Pb5SnC6O18 (space group #8); HSE06; calculated band gap with spin-orbit coupling 3.92 eV
Cs2TeO3 (space group #150); r2SCAN+rVV10; static permittivity 7.5
CaRe2O8 (space group P-3m1); r2SCAN; volume 18.7 Å³ per atom
monoclinic AlNbO4 (space group C2/m); r2SCAN, quasi-harmonic to first order; mean linear thermal expansion at 300 K by r2SCAN 3.6 10⁻⁶/K; mean linear thermal expansion from 300 to 1000 K by r2SCAN 5.0 10⁻⁶/K; mean Grüneisen parameter at 300 K by r2SCAN 0.82
Y2Mg2In (space group I4/mmm); r2SCAN; energy of formation -0.30 eV per atom
Au3Na2CsP2 (space group #166); optB86b-vdW; volume 24.5 Å³ per atom
half-Heusler SnAuY (space group #216); r2SCAN; energy of formation -0.96 eV per atom
Ir2ThCaP2 (space group #164); r2SCAN; energy of formation -1.20 eV per atom
Zn2KRb2F7 (space group #139); r2SCAN+rVV10; density 4.40 g/cm³; energy above competing phases 0 meV/atom; cohesive energy 3.90 eV/atom
TeO2 (space group Pna21); DD-r2SCANH with spin-orbit coupling; excess of the least direct gap over the band gap by DD-r2SCANH 0.00 eV
Sn2GaPd5 (space group #140); r2SCAN; energy of formation -0.53 eV per atom
LaH (space group #225); r2SCAN+rVV10; energy of formation -0.53 eV per atom
BiBaNaF6 (space group #143); r2SCAN; net moment 0.00 μB per atom
PbSrI4 (space group #13); r2SCAN+rVV10 (remark: without LO-TO splitting); top optical phonon 121 cm⁻¹
Ag2YSi2 (space group #139); r2SCAN; highest vibration at Γ, without the longitudinal shift 490 cm⁻¹; lowest optical vibration 88 cm⁻¹; frequency of Y in step with its own copies 117 cm⁻¹
Tl3AsSe3 (space group #160); r2SCAN+rVV10; mean electron mass 0.33 electron masses
LiSi8 (space group #187); r2SCAN; calculated band gap 0.00 eV
PdBeAs (space group F-43m); r2SCAN; volume 14.3 Å³ per atom
Bi4Nb (space group #124); r2SCAN+rVV10; energy of formation -0.01 eV per atom
PbSrCl4 (space group #31); r2SCAN+rVV10 (remark: without LO-TO splitting); top optical phonon 228 cm⁻¹
In3SrGe (space group #107); r2SCAN; calculated band gap 0.00 eV
Zn2Se4O9 (space group #2); r2SCAN; volume 14.7 Å³ per atom
WO2 (space group #60); r2SCAN; volume 10.9 Å³ per atom [experimental value: WO2 (P21/c): volume = 11.09 Å³/atom (diffraction)]
HgCaO2 (space group #166); a calculation of effective masses (r2SCAN on HSE06's structure, without spin-orbit coupling); hole mass in the lightest direction 0.90 mₑ; hole mass in the heaviest direction 2.44 mₑ; holes' distance to the next band at their edge 0.00 eV; electrons' least distance to the next band, among the states near their edge 3.55 eV; holes' least distance to the next band, among the states near their edge 0.00 eV